Simulation summary

Calculations on orthorhombic ordered TlSe$_{0.5}$S$_{0.5}$ in Fmmm with HSE yield a calculated minimum direct band gap of 1.27 eV.

Calculations on scheelite-type zirconium orthogermanate with HSE yield a calculated minimum direct band gap of 5.98 eV, a calculated band gap with SOC of 5.82 eV, a D$_{calc}$ of 6.07 g/cm^3 and a ΔE vs. competing phases of -15 meV atom⁻¹.

Calculations on chalcopyrite BeSiAs$_2$ with HSE yield a calculated minimum direct band gap of 1.65 eV, a D$_{calc}$ of 4.12 g/cm^3 and a ΔE vs. competing phases of -111 meV atom⁻¹.

Calculations on rhombohedral magnesium tellurite (MgTeO$_3$) in R$\bar{3}$ with HSE06+D3 yield a calculated minimum direct band gap of 4.98 eV, a D$_{calc}$ of 4.69 g/cm^3 and a ΔE vs. competing phases of 39 meV atom⁻¹.

Calculations on zinc-blende GeSi in F-43m with HSE yield a calculated minimum direct band gap of 2.50 eV, a calculated band gap with SOC of 1.04 eV, a D$_{calc}$ of 3.91 g/cm^3 and a ΔE vs. competing phases of 18 meV atom⁻¹. Measurements on Si0.5Ge0.5 (alloy, amorphous) find an optical gap of 1.45 eV (film, hydrogenated a-Si,Ge:H, about 50 at.% Ge, glow discharge, Tauc plot).

With HSE, we obtain for monoclinic Ca$_2$GeSe$_3$ in Cm a calculated minimum direct band gap of 2.69 eV and a calculated band gap with SOC of 2.61 eV.

With HSE, we obtain for orthorhombic ZnSiAsP in I2$_1$2$_1$2$_1$ a calculated minimum direct band gap of 1.86 eV.

Calculations on hexagonal GaYO$_3$ in P6$_3$cm with HSE yield a calculated minimum direct band gap of 4.76 eV.

With HSE, we obtain for tetragonal BeOsGe in I4mm a calculated minimum direct band gap of 2.20 eV.

With r²SCAN, we obtain for orthorhombic gallium(II) oxide (GaO) in Pnnm a calculated minimum direct band gap of 2.27 eV.

With HSE, we obtain for trigonal In$_6$AsP$_5$ in P31m a calculated minimum direct band gap of 1.30 eV.

With HSE06+D3, we obtain for BaCu2O4 in I41/a a calculated minimum direct band gap of 2.33 eV, a calculated band gap with SOC of 2.31 eV, a D$_{calc}$ of 6.09 g/cm^3 and a ΔE vs. competing phases of 71 meV atom⁻¹.

Calculations on AlSi4C4N in Cmc21 with HSE yield a calculated minimum direct band gap of 3.95 eV.

With HSE, we obtain for triclinic Zr$_3$Nd$_2$O$_9$ in P$\bar{1}$ (remark: 4f levels left out) a calculated minimum direct band gap of 5.35 eV and a calculated band gap with SOC of 5.20 eV.

Calculations on chalcopyrite In$_{0.5}$Al$_{0.5}$As with HSE yield a calculated minimum direct band gap of 1.57 eV, a D$_{calc}$ of 4.76 g/cm^3 and a ΔE vs. competing phases of 3 meV atom⁻¹.

Calculations on tetragonal Sn$_2$CuCoHf$_2$ in P$\bar{4}$2c with HSE yield a calculated minimum direct band gap of 0.44 eV.

With HSE, we obtain for trigonal ZrSeS in P3m1 a calculated minimum direct band gap of 2.05 eV.

With HSE06+D3, we obtain for monoclinic InZnCsAs$_2$ in P2$_1$/c a calculated minimum direct band gap of 0.86 eV, a D$_{calc}$ of 5.78 g/cm^3 and a ΔE vs. competing phases of -22 meV atom⁻¹.

Calculations on trigonal MnMgTeO$_6$ in P312 with HSE yield a calculated minimum direct band gap of 4.26 eV, a calculated band gap with SOC of 4.00 eV, a D$_{calc}$ of 5.20 g/cm^3 and a ΔE vs. competing phases of -22 meV atom⁻¹.

With HSE, we obtain for Cu2HgSiTe2Se2 in C2 a calculated minimum direct band gap of 0.84 eV and a calculated band gap with SOC of 0.73 eV.

With HSE, we obtain for Pb3MnTe4 in Pm-3m a calculated minimum direct band gap of 0.41 eV.

With HSE, we obtain for trigonal SnInAsSe in P3m1 a calculated minimum direct band gap of 0.63 eV and a calculated band gap with SOC of 0.42 eV.

With r²SCAN, we obtain for LiCaTiTaO6 in P42/n a calculated minimum direct band gap of 2.95 eV.

With HSE, we obtain for monoclinic tricalcium divanadate (Ca$_3$V$_2$O$_8$) in C2/m a calculated minimum direct band gap of 5.30 eV. Measurements on Ca3V2O8 (R3c) find an optical gap of 3.5 eV (fundamental absorption boundary, optical absorption).

With r²SCAN+U, we obtain for monoclinic Nb$_7$Cu$_3$O$_{19}$ in C2 a calculated minimum direct band gap of 1.44 eV.

Calculations on cubic Cs$_4$B$_6$Bi$_3$Sb$_8$ in F23 with HSE yield a calculated minimum direct band gap of 1.03 eV, a D$_{calc}$ of 4.69 g/cm^3 and a ΔE vs. competing phases of 24 meV atom⁻¹.

Calculations on CaB2O4 in P21/c with HSE yield a calculated minimum direct band gap of 8.49 eV.

With r²SCAN, we obtain for orthorhombic NiSr$_2$H$_4$ in Pnma a calculated minimum direct band gap of 1.76 eV.

Calculations on tetragonal GaAgTl$_4$Te$_4$ in P$\bar{4}$2m with HSE yield a calculated minimum direct band gap of 1.43 eV and a calculated band gap with SOC of 0.55 eV.

Calculations on orthorhombic SiPS in Pnma with HSE yield a calculated minimum direct band gap of 2.23 eV.

With r²SCANh, we obtain for La2Ti2O7 in P21 a calculated minimum direct band gap of 4.24 eV, a calculated band gap with SOC of 4.21 eV, a D$_{calc}$ of 5.80 g/cm^3 and a ΔE vs. competing phases of -27 meV atom⁻¹. Experimentally, it has a band gap of 4.05 eV (layered perovskite, powder, UV-Vis diffuse reflectance), an optical gap of 4.0 eV and a density of 5.78 g/cm³ (monoclinic layered perovskite, theoretical density from unit cell).

Calculations on tetragonal barium acetylide with rev-vdW-DF2 yield a calculated minimum direct band gap of 2.23 eV.